As measured, LiAlO2 (P41212) has a volume of 10.43 Å³/atom (345 K, diffraction). Within HSE, lithium aluminate (I-42d) (I-42d order) is found to have a volume of 10 Å³ per atom. Ba2Ca4TiO8 (I4/mmm) was studied in rigid-ion Morse (force field), where its volume equals 16 Å³ per atom. ordered Rh5Sn0.5Ge2.5 (Pm) was studied in HSE, where its volume equals 14 Å³ per atom. C2H6Hg2O6S2 (C2/c) (at 3 GPa) was studied in r²SCAN+D3(BJ), where its volume equals 11 Å³ per atom. Within rev-vdW-DF2, Hf3PtS2Se6 (P2/m) (-0.5% uniaxial strain along [010]) is found to have a volume of 23 Å³ per atom. In experiments on unstrained Ge (Fd-3m), the volume is 22.63 Å³/atom (diffraction). 4H-germanium (+2% uniaxial strain along [0001]) was studied in r²SCAN, where its volume equals 23 Å³ per atom. Within r²SCAN, intermetallic Ru9Al (P-6m2) (-1% biaxial strain in the (11-20) plane) is found to have a volume of 13 Å³ per atom. Within r²SCAN+D3(BJ), ordered GaSe0.75S0.25 (Cm) is found to have a volume of 24 Å³ per atom.